First-principles data

* Co$_{2}$La$_{2}$Si (R$\bar{3}$m), neutral La$_{\mathrm{i}}$ defect, periodic cell with 35 atoms: HISS N(E) within ~0.4 eV of E$_{F}$ 0.661 states/eV per atom
* AgBSe$_{2}$, neutral Ag$_{\mathrm{Se}}$ defect (3-fold site) in a sheet, periodic cell with 32 atoms: HSE12 (remark: doubtful) electron affinity (EA) 3.7 eV
* HfOZr (P3m1), neutral Va$_{\mathrm{O}}$ defect, periodic cell with 27 atoms: v2-sregTM N(E) within ~0.4 eV of E$_{F}$ 0.376 states/eV per atom
* FeSbZr (P6$_{3}$mc): PET-OMat-S (machine-learned potential) wavenumber of the lowest-lying optical phonon at the Brillouin zone centre (negative if imaginary) 111.5 cm⁻¹
* AuCuPtTi (I$\bar{4}$m2), neutral Va$_{\mathrm{Au}}$ defect, 32-atom host supercell, chemical potentials taken from the elemental phases: r²SCAN+SOC (remark: doubtful: it includes the strain energy of another functional's geometry) defect formation enthalpy ΔH$_{f}$ 1.6 eV
* TeO2 (P212121), Ni substituting for Te, 12.5% Ni: evGW@r²SCAN calculated largest E$_{g}$ near the Fermi energy 4.040 eV, calculated HOMO-LUMO gap 4.040 eV; vs observed: undoped TeO2 (α, P41212): optical gap 3.75 eV
* Rb2ThCl2I4 (C2/m), neutral I vacancy, 36-atom cell, from the pure elements: r²SCAN+rVV10 (remark: doubtful: it includes the strain energy of another functional's geometry) defect formation enthalpy ΔH$_{f}$ 3.8 eV
* (100) BaCuFS surface (P4/nmm), t$_{film}$ = 8.1 Å: DFT (r2SCAN) calculated band gap 2.0 eV; vs observed: bulk BaCuFS (P4/nmm): band gap 3.2 eV (optical measurement)
* NbAu2 (P6/mmm), Ta substituting for Nb, 1 in 9: DFT-PBEsol N(E) within ~0.4 eV of E$_{F}$ 0.358 states/eV per atom
* Pb$_{4}$S$_{5}$Se$_{2}$Sn$_{4}$Te (Pm): DFT-PBEsol average volume per atom 26 A^3/atom
* Sc2Co3Cu3Au (Cm): DFT-PBEsol (remark: doubtful: the cell and its end members may not have kept one structure) mixing energy relative to Sc$_{2}$Co$_{3}$Cu$_{4}$ and Sc$_{2}$Co$_{3}$Au$_{4}$ in the Fmmm structure -17.47 meV/atom
* (001) monoclinic O$_{2}$Zr surface, t$_{film}$ = 7.8 Å: HSE06@PBE calculated band gap 5.8 eV; vs observed: bulk O2Zr (monoclinic, P21/c): band gap 5.83 eV (direct)